Simulation summary

* CuCo₈NbTi₂ [Pmm2], -2% (001) biaxial strain: PBEsol volume per atom 11.3 Å^3/atom
* AlScIn₂O₄ [P3̄m1]: PBE E_f -2.23 eV per atom
* Ni₂PrB₂C [I4/mmm], +2.4% (110) biaxial strain: PBEsol unit cell dimension a 3.606 angstrom, c-axis lattice parameter 10.31 angstrom, density 7.239 g cm⁻³, average distance from each atom to its closest neighbor 1.869 angstrom, smallest first-neighbour distance of boron 1.509 angstrom, distance from boron to the furthest atom in its first coordination sphere 1.509 angstrom [experiment: unstrained Ni2PrB2C (tetragonal body-centred borocarbide, I4/mmm): a = 3.7, c = 9.989 Å (single crystal, single-crystal X-ray diffraction)]
* CuCo₅Ru [P6̄m2]: PBE electronic DOS in a window of about ±0.4 eV centered on the Fermi energy 1.072 states/eV per atom, near-EF spin polarization -37.50 %, maximum atom-resolved spin moment 1.659 Bohr magnetons